First-principles data

[r2SCAN] KNaO (P4/nmm, tetragonal): optical dielectric constant = 2.91, wavenumber of the softest optical phonon = 88 1/cm, highest Γ-point phonon frequency including LO–TO splitting = 430 1/cm, K vibrational wavenumber (in phase with its own images) = 131 1/cm
[PBEsol] Bi2HgSe2Br4 (P2_1/c, monoclinic): mean atomic volume = 32 A^3/atom
[r2SCAN] TlPm2I2 (R-3m, rhombohedral): bandwidth of hyperbolic dispersion = 0.14 eV, C*_ab = 12, L* = 58, color coordinate a* = -2, colour coordinate b* = 12, minimum plasma energy over polarizations = 0.13 eV
[HSE06] LuAuO2 (R-3m, rhombohedral): magnetic moment per atom = 0.0 Bohr magnetons per atom
[r2SCAN] RhTaO4 (I4_1md, tetragonal) (remark: without LO-TO splitting): highest-frequency Γ mode without LO–TO splitting = 837 1/cm
[HSE06] Cs2RhTlH6 (Fm-3m, cubic): computed minimum direct energy gap = 2.58 eV, computed band gap with SOC = 2.05 eV, density = 5.63 g/cc, energy above the convex hull of competing phases = 70 meV/atom
[r2SCAN] CoP2 (Pnnm, orthorhombic): computed band-gap energy = 0.0 eV; vs experiment: CoP2 (P21/c): band gap = 0.34 eV (powder, temperature dependence of resistivity)
[PBE] LiGeBr3 (R-3): mean atomic volume = 28 A^3/atom
[PBEsol] CaCdIn6 (Fm-3m), wavelength: 633, thickness: 10: mean absorption cross section per unit volume of a small sphere in water at wavelengths from 700 to 1350 nm = 1.1 μm² per μm³, ⟨ε_2^inter⟩ (λ = 800–2500 nm) = 75.1
[r2SCAN] SrIn2O4 (Pnma, orthorhombic): electron effective mass = 0.28 m0
[phonons alone in PBEsol, at 300 K] Li2PtH2 (Immm, orthorhombic): 300 K mean free path of conduction electrons = 45.8 nm
[G0W0 from r2SCAN (with r2SCAN's spin-orbit coupling added)] ordered Ba0.5Ca0.5Te (R-3m, rhombohedral): computed E_g^dir (G0W0+SOC) = 3.58 eV, computed ΔE_g (direct minus fundamental, SOC-corrected G0W0) = 0.88 eV
[an independent-particle absorption spectrum (r2SCAN, shifted to HSE06's gap)] SbSeBr (Pnma, orthorhombic): electronic contribution to the relative permittivity at the independent-particle level = 9.40, long-wavelength birefringence in the independent-particle approximation = 0.325, independent-particle refractive index in the long-wavelength limit = 3.07, computed energy of the absorption threshold above the fundamental gap = 0.37 eV
[r2SCAN] Sr2In (P63/mmc): mean atomic volume = 38 A^3/atom
[r2SCAN] TlNbO4 (P2/c, monoclinic) (remark: without LO-TO splitting): highest-frequency Γ mode without LO–TO splitting = 775 1/cm
[r2SCAN+rVV10] NbWO5(ClO2) (P-1): magnetic moment per atom = 0.0 Bohr magnetons per atom
[r2SCAN+rVV10] LiCuZrS3 (Cmcm, orthorhombic): energy above the convex hull of competing phases = 20 meV/atom
[the Bethe-Salpeter equation for an X-ray absorption spectrum (on r2SCAN's bands)] (HF)4(NF3) (P1, triclinic): X-ray absorption cross section at the first maximum of the nitrogen K edge from the Bethe–Salpeter equation = 25.965 Mb
[HSE06, of the electrons alone, at long wavelengths] NaTlS (P4/nmm, tetragonal): refraction index = 2.525, optical anisotropy Δn = 0.149
[r2SCAN+rVV10] Al2WO6 (P-31m, trigonal): density = 6.66 g/cc, energy above the convex hull of competing phases = 18 meV/atom, crystal binding energy relative to isolated atoms = 6.55 eV atom⁻¹
[r2SCAN] SrCu2GeAs (I4mm, tetragonal): density = 6.50 g/cc, energy above the convex hull of competing phases = 43 meV/atom, crystal binding energy relative to isolated atoms = 3.79 eV atom⁻¹, N(E_F) = 0.24 per eV per atom
[HSE06] Y2O2(CO3) (Cmcm, orthorhombic): computed band-gap energy = 6.0 eV
[r2SCAN+D4] RhBi3 (Pnma, orthorhombic): density = 11.19 g/cc, energy above the convex hull of competing phases = 49 meV/atom, N(E_F) = 0.53 per eV per atom; vs experiment: density = 11.34 g/cm³ (powder, 293 K, annealed at 250 C, immersion in CCl4)
[r2SCAN+rVV10] ZrGeTe (P4/nmm, tetragonal): density = 7.13 g/cc, energy above the convex hull of competing phases = -57 meV/atom, crystal binding energy relative to isolated atoms = 5.08 eV atom⁻¹, N(E_F) = 0.14 per eV per atom; vs experiment: density = 7.66 g/cm³ (tetragonal, X-ray density)
[HSE06] Sc4N2S3 (C2/m, monoclinic): computed minimum direct energy gap = 2.40 eV
[r2SCAN] Na2PtF6 (P321, trigonal) (remark: without LO-TO splitting): highest-frequency Γ mode without LO–TO splitting = 603 1/cm
[r2SCAN] TlLaCdSe3 (R3m, rhombohedral): mean atomic volume = 31 A^3/atom
[r2SCAN+rVV10] TlLa2CuTe4 (Cmcm, orthorhombic): ΔH_f = -1.2 eV atom⁻¹
[HSE06] Li2PbZrF8 (I-4): computed band-gap energy = 6.7 eV
[r2SCAN+rVV10] Rb2NaInI6 (Fm-3m, cubic): mean atomic volume = 42 A^3/atom
[r2SCAN+rVV10] ordered Na2.5Li0.5BP2 (P-1, triclinic): ΔH_f = -0.5 eV atom⁻¹
[PBEsol] BaTl2Bi (Fm-3m): ΔH_f = -0.4 eV atom⁻¹